DFT results

Task: estimate the r2SCAN+rVV10 result for FeInO₃ (R32) (at 4 gigapascals).
Answer: total magnetic moment per atom 0.0 μB/atom

Q: What does PBE give for HfTa₃Cr₂C₆ (C2) (ferromagnetic (001) planes stacked antiferromagnetically)?
A: The total magnetic moment per atom is 0.0 μB/atom.

Q: What does LDA give for FeNi₂Ge (P4/mmm) (biaxially strained by -2% in the (001) plane) (remark: not the ground state)?
A: The total magnetic moment per atom is 0.6 μB/atom.

Q: What does LAK give for MnFePt3Ni3 (Pmm2)?
A: The total magnetic moment per atom is 1.3 μB/atom.

Task: estimate the PBE result for FeNiO2 (P2/m).
Answer: total magnetic moment per atom 0.0 μB/atom

Task: estimate the r2SCAN+rVV10 result for L10 MnGa (at 3 gigapascals).
Answer: total magnetic moment per atom 1.4 μB/atom

Q: What does r2SCAN+rVV10 give for 1T-FeCl₂ (input structure in space group C2/m)?
A: The total magnetic moment per atom is 1.3 μB/atom.
In experiments on FeCl2 (R-3m), the saturation moment per atom is 1.467 μB (single crystal, in a saturating field, 4.2 K, saturation magnetisation above the metamagnetic transition).

Task: estimate the PBEsol result for V₂Te₃ (R3̄) ((0001)-plane biaxial strain: +2%, cell clamped out of plane).
Answer: total magnetic moment per atom 0.8 μB/atom

Task: estimate the r2SCAN result for RbK₂Mn₂O₄ (Cmcm).
Answer: total magnetic moment per atom 0.8 μB/atom

Q: What does r2SCAN give for Mn₂Ir₄HgGe (R3̄m) (in the Mn₂Co₄HgGe lattice)?
A: The total magnetic moment per atom is 1.0 μB/atom.

Q: What does LDA give for Ag2CoSnO4 (C2/m) (spins alternating (010) planes)?
A: The total magnetic moment per atom is 0.0 μB/atom.

Task: estimate the LDA result for MnCoPdNi (Pmmm) (-2% biaxial strain in the (100) plane).
Answer: total magnetic moment per atom 1.3 μB/atom

Q: What does PBEsol+U give for LiLaVO₄ (P4/nmm) (ferromagnetic (100) planes stacked antiferromagnetically)?
A: The total magnetic moment per atom is 0.0 μB/atom.

Task: estimate the r2SCAN result for AgCoAl (R3m).
Answer: total magnetic moment per atom 0.5 μB/atom

Task: estimate the PBE+U result for RbMn₂VO₇ (P2/c).
Answer: total magnetic moment per atom 0.5 μB/atom

Task: estimate the PBEsol result for Be₂CrCo (Fm3̄m).
Answer: total magnetic moment per atom 0.6 μB/atom